r²SCAN+rVV10 predicts that orthorhombic BaTaO₂N (barium tantalum oxynitride) (space group No. 26) has a magnetic moment per atom of 0.00 μB per atom.

LDA gives tetragonal Co₃Ni₄Pt (space group No. 123) a V/N of 10.7 Å³ per atom.

r2SCAN gives triclinic Ba₄Ga₁₀Sb₄O₁₇ (space group No. 1) (no spin) a ρ of 5.65 g cm⁻³ and a cohesive energy of 4.74 eV/atom.

r2SCAN gives orthorhombic Mg₂TaO₄ (space group No. 20) a magnetic moment per atom of 0.00 μB per atom.

r2SCAN predicts that the (0001) facet of trigonal Fr₃(TeO₃)At (space group No. 143) has a specific surface energy of 0.15 J/m².

r2SCAN predicts that the (0001) facet of trigonal NiSi₅ (space group No. 164) (no spin) has a WF of 5.45 eV.

r²SCAN+rVV10 gives monoclinic ScAlZrSe₅ (space group No. 12) a magnetic moment per atom of 0.00 μB per atom.

HSE06 gives orthorhombic TlAgBiF₆ (space group No. 65) a theoretical minimum direct band gap of 2.87 eV and a theoretical band gap in the presence of spin-orbit coupling of 2.59 eV.

r2SCAN predicts that Re2Tc5Os2Ge (space group Amm2) has a shear modulus G of 140 GPa and an elastic modulus (E) of 369 GPa.

r2SCAN gives Be23Si3P14 (space group Pm) a shear modulus G of 70 GPa and an elastic modulus (E) of 166 GPa.

r2SCAN predicts that rock-salt barium sulfide (space group No. 225) has a heat of formation of -2.43 eV/atom. Experiment gives it a formation enthalpy of -460 kJ/mol, or -2.384 eV/atom (298 K, tabulated standard enthalpy).

r²SCAN+U gives orthorhombic Mg₂CoO₄ (space group No. 65) a heat of formation of -2.17 eV/atom.

r²SCAN+rVV10 predicts that monoclinic Ga₃S₄ (space group No. 13) has a V/N of 22.3 Å³ per atom.

an optimally tuned hybrid gives LiBC2O6 (space group C2) a theoretical E_g of 10.47 eV.

r²SCAN+rVV10 predicts that monoclinic Fe₃TaSe₅ (space group No. 4) has a V/N of 22.6 Å³ per atom.

r2SCAN gives the (201) facet of monoclinic Zr₂TiN₂ (space group No. 12) a specific surface energy of 1.96 J/m².